| compound | space group | case | functional | remark | result | observed |
|---|---|---|---|---|---|---|
| monoclinic ZrHf2S4Te2 | C2/m, no. 12 | - | r²SCAN+D3(BJ) | - | Voigt–Reuss–Hill shear modulus 19.70 GPa; aggregate Young's modulus Y (VRH) 48.35 GPa; max. Γ phonon freq. (computed cell) 316.7 cm^-1; ν (Hill average) 0.227; longitudinal wave velocity of the polycrystalline aggregate 3.088 km s⁻¹; polycrystalline shear wave velocity 1.835 km s⁻¹ | - |
| hexagonal VPBr | P63mc, no. 186 | - | r²SCAN+rVV10 | - | largest atomic spin magnetic moment 0.576 Bohr magnetons | - |
| tetragonal Li2ClF | P4/mmm, no. 123 | - | HSE06+D3(BJ) | - | computed direct band gap 8.084 eV | - |
| antifluorite potassium sulphide(111) surface | - | d_slab = 17.0 Å | DFT (LDA) | - | computed VBM–CBM gap 2.0 eV | - |
| orthorhombic ordered Ta0.5Nb1.5CN | Pmm2, no. 25 | - | DFT-PBEsol | - | density of states within about 0.4 eV of the Fermi energy 0.522 states/eV per atom | - |
| BaTiO3 | Pmm2 | C substituting for O (site 1 of 3), under +1.5% of biaxial strain in the (100) plane, 16.7% C | DFT-PBE | doubtful: the moment doesn't fit the electron count, so bands are partly filled on this k-mesh | computed energy gap between occupied and unoccupied states 0.000 eV | - |
| trigonal MoTiS2Se2 | P3m1, no. 156 | neutral Se on the S site (Se_S) (next to 3 Ti), 24-atom supercell, referenced to the pure elements | PBE+D3(BJ) | - | E_f 0.5 eV | - |
| orthorhombic WSSe | Imm2, no. 44 | - | PBE+D3(BJ) | - | computed direct band gap 1.375 eV | WSSe (alloy, P63/mmc): optical gap 1.77 eV (1 layer, micro-photoluminescence peak) |